Calculated properties

Formula & Space group & Functional & Remark & Result & observed \\
\hline
tetragonal Ba9H2F16 & I4/mmm, #139 & hybrid DFT (HSE06) & - & theoretical minimum direct band gap 4.36 eV & - \\
monoclinic CsHfAsS & P21/m, #11 & hybrid DFT (HSE06) & - & theoretical minimum direct band gap 0.72 eV; theoretical band-gap energy (incl. SOC) 0.71 eV & - \\
MgHgIn4Se8 & F-43m & hybrid DFT (HSE06) & - & theoretical minimum direct band gap 1.02 eV; theoretical band-gap energy (incl. SOC) 0.79 eV & - \\
NiMn2O4 & P4122 & r²SCAN+U & - & theoretical minimum direct band gap 1.30 eV & - \\
WO3 & P6mm & hybrid DFT (HSE06) & - & theoretical minimum direct band gap 4.22 eV & WO3 (P21/c): smallest direct gap = 3.5 eV (direct optical gap, photoelectrochemical) \\
monoclinic Zn2InNbN4 & Pm, #6 & hybrid DFT (HSE06) & - & theoretical minimum direct band gap 1.83 eV; theoretical band-gap energy (incl. SOC) 1.83 eV & - \\
triclinic Ag7MnGaSn3Te4Se8 & P1, #1 & hybrid DFT (HSE06) & - & theoretical minimum direct band gap 1.00 eV & - \\
RbCaAs & P4/nmm & HSE06+D3 & - & theoretical minimum direct band gap 2.48 eV; theoretical band-gap energy (incl. SOC) 2.31 eV; volumetric mass density 3.39 g/cm^3; decomposition energy (negative if stable) -67 meV/atom & - \\
Ti6TaV7S26 & P-3 & hybrid DFT (HSE06) & - & theoretical minimum direct band gap 0.80 eV & - \\
KNa2BiO4 & P2/c & hybrid DFT (HSE06) & - & theoretical minimum direct band gap 2.62 eV; theoretical band-gap energy (incl. SOC) 2.58 eV & - \\
orthorhombic MnBrCl & Pmmn, #59 & hybrid DFT (HSE06) & - & theoretical minimum direct band gap 4.99 eV & - \\
triclinic Au4Sb4P8IF47 & P1, #1 & HSE06+D3 & - & theoretical minimum direct band gap 4.82 eV; volumetric mass density 3.92 g/cm^3 & - \\
orthorhombic NiSO4 & Cmcm, #63 & hybrid DFT (HSE06) & - & theoretical minimum direct band gap 5.28 eV & - \\
Cu2HgSiSe4 & I-42m & hybrid DFT (HSE06) & - & theoretical minimum direct band gap 0.93 eV; theoretical band-gap energy (incl. SOC) 0.87 eV & - \\
monoclinic NaSiSe2 & P2/c, #13 & hybrid DFT (HSE06) & - & theoretical minimum direct band gap 2.68 eV; theoretical band-gap energy (incl. SOC) 2.65 eV & - \\
orthorhombic perovskite YGaO3 & - & hybrid DFT (HSE06) & - & theoretical minimum direct band gap 5.82 eV & - \\
trigonal Ag3Si8H8I3 & P321, #150 & hybrid DFT (HSE06) & - & theoretical minimum direct band gap 2.55 eV & - \\
LaBiOS2 & C2/m & hybrid DFT (HSE06) & - & theoretical minimum direct band gap 1.29 eV & LaBiOS2 (layered BiS2-type, P4/nmm): band gap = 1.1 eV (ceramic, 300 K, ultraviolet photoemission) \\
rhombohedral CaZnO2 & R-3m, #166 & hybrid DFT (HSE06) & - & theoretical minimum direct band gap 4.73 eV; volumetric mass density 4.93 g/cm^3; decomposition energy (negative if stable) 117 meV/atom & - \\
NaSr4GdYAl(BO3)6 & P1 & hybrid DFT (HSE06) & - & theoretical minimum direct band gap 6.66 eV & - \\
orthorhombic V2W2O11 & Amm2, #38 & DFT (r2SCAN) & - & theoretical minimum direct band gap 2.27 eV & - \\
trigonal SrCuZnGaS4 & P31, #144 & DFT (r2SCAN) & - & theoretical minimum direct band gap 2.01 eV & - \\
Sm2Zr2O5SeS & I4mm & hybrid DFT (HSE06) & 4f levels left out & theoretical minimum direct band gap 3.04 eV; theoretical band-gap energy (incl. SOC) 2.91 eV & - \\
cubic Y2O3 & Ia-3 & hybrid DFT (HSE06) & - & theoretical minimum direct band gap 5.68 eV; theoretical band-gap energy (incl. SOC) 5.65 eV & band gap = 5.6 eV (cubic), optical gap = 5.71 eV (cubic bixbyite, powder, diffuse reflectance) \\
tistarite (Ti2O3) & - & hybrid DFT (HSE06) & - & theoretical minimum direct band gap 0.50 eV & - \\
rhombohedral ScVO3 & R-3, #148 & hybrid DFT (HSE06) & - & theoretical minimum direct band gap 2.97 eV; volumetric mass density 4.40 g/cm^3; decomposition energy (negative if stable) 48 meV/atom & - \\
cubic Ho2MgTe4 & Fd-3m, #227 & DFT (r2SCAN) & 4f levels left out & theoretical minimum direct band gap 1.03 eV; theoretical band-gap energy (incl. SOC) 0.74 eV & - \\
monoclinic Bi2MgO4 & C2/m, #12 & hybrid DFT (HSE06) & - & theoretical minimum direct band gap 3.74 eV; theoretical band-gap energy (incl. SOC) 3.15 eV & - \\
orthorhombic WSeS & Pnma, #62 & hybrid DFT (HSE06) & - & theoretical minimum direct band gap 2.05 eV; theoretical band-gap energy (incl. SOC) 1.68 eV & WSeS (P3m1): optical gap = 1.84 eV (film, 1 layer, photoluminescence band centre); WSeS (alloy, P63/mmc): optical gap = 1.77 eV (1 layer, micro-photoluminescence peak) \\
tetragonal NaSi2As3 & P42/nmc, #137 & hybrid DFT (HSE06) & - & theoretical minimum direct band gap 1.25 eV; theoretical band-gap energy (incl. SOC) 1.25 eV & - \\
orthorhombic Ac3AlSe6 & Cmc21, #36 & hybrid DFT (HSE06) & - & theoretical minimum direct band gap 2.86 eV; theoretical band-gap energy (incl. SOC) 2.82 eV & - \\
orthorhombic Nb2O5 & Pmmn, #59 & hybrid DFT (HSE06) & - & theoretical minimum direct band gap 4.41 eV & Nb2O5 (orthorhombic, Pbam): band gap = 3.5 eV \\